Simulation summary

With PET-OMat-S (machine-learned potential), we obtain for Fe4N (P-43m) a volume per atom of 10.9 Å^3/atom. Measurements on it find a volume of 10.89 Å³/atom (diffraction). Calculations on ordered Cd0.5Zn0.5S0.5Se0.5 (P3m1) (ε_biax = +1% in the (0001) plane) with DFT-PBE yield a volume per atom of 25.0 Å^3/atom. Calculations on ordered In0.75Ga0.25N (Cm) with GFN1-xTB (tight binding) yield a volume per atom of 16.1 Å^3/atom. Calculations on Ge2Sb2Se5 (Cm) (+0.8% biaxial strain in the (010) plane) with MACE-MPA-0 (machine-learned potential) yield a volume per atom of 28.6 Å^3/atom. Calculations on Sr2CeWS6 (P4/mmm) with SevenNet-0 (machine-learned potential) yield a volume per atom of 25.7 Å^3/atom. Calculations on ScPtSn2 (P4/mmm) with MACE-MPA-0 (machine-learned potential) yield a volume per atom of 20.5 Å^3/atom. Calculations on BaSrHfZrO6 (F-43m) with DFT-PBEsol yield a volume per atom of 14.2 Å^3/atom. With PET-OMAD-S (machine-learned potential), we obtain for PbHgTe2 (R-3m) a volume per atom of 30.0 Å^3/atom. Calculations on Pd2Si (Fm-3m) with DFT-PBEsol yield a volume per atom of 15.1 Å^3/atom. In experiments on Pd2Si (P-62m), the volume is 13.94 Å³/atom (diffraction). With DFT (r2SCAN), we obtain for TiMoN2 (P-6) a volume per atom of 10.5 Å^3/atom. Calculations on B3Al2As5 (C2) with DFT (r2SCAN) yield a volume per atom of 17.1 Å^3/atom. With DFT (LDA), we obtain for RuCu3Al8 (C222) (ε_biax = -1% in the (010) plane) a volume per atom of 14.3 Å^3/atom. With optB88-vdW, we obtain for FePS3 (C2/m) (remark: not the ground state) a volume per atom of 19.7 Å^3/atom. In experiments on it, the volume is 19.73 Å³/atom (diffraction). Calculations on ordered Ga0.5Al0.5Sb (P-4m2) (uniaxial [110] strain of +3%) with TPSS yield a volume per atom of 30.0 Å^3/atom. Calculations on CSi3 (P-4m2) with RPBE yield a volume per atom of 15.2 Å^3/atom. Calculations on Ag6AlSb (Pmm2) with DFT-PBEsol yield a volume per atom of 17.5 Å^3/atom. With PET-OMAD-S (machine-learned potential), we obtain for Na4HgTl3 (P-4m2) a volume per atom of 25.1 Å^3/atom. Calculations on Ga2AlBAs4 (P3m1) with GFN1-xTB (tight binding) yield a volume per atom of 20.6 Å^3/atom. With DFT-PBEsol, we obtain for Pb4ZnSe5 (I4/mmm) a volume per atom of 26.9 Å^3/atom. Calculations on Cs6OBr4 (R-3c) (ε_biax = -1.6% in the (0001) plane) with DFT-PBE yield a volume per atom of 44.3 Å^3/atom. Calculations on HfZrN2 (P-6m2) (+1.5% biaxial strain in the (10-10) plane) with PET-OMat-S (machine-learned potential) yield a volume per atom of 12.2 Å^3/atom. Calculations on SbNbS4 (P-6m2) (+2% biaxial strain in the (0001) plane) with DFT (LDA) yield a volume per atom of 19.8 Å^3/atom. With rev-vdW-DF2, we obtain for ordered W0.25Mo0.75Se0.5Te1.5 (P3m1) (uniaxial [1-100] strain of -1.5%) a volume per atom of 23.9 Å^3/atom. With DFT-PBEsol, we obtain for FeCdO4 (Imma) (at 9 GPa) a volume per atom of 12.0 Å^3/atom.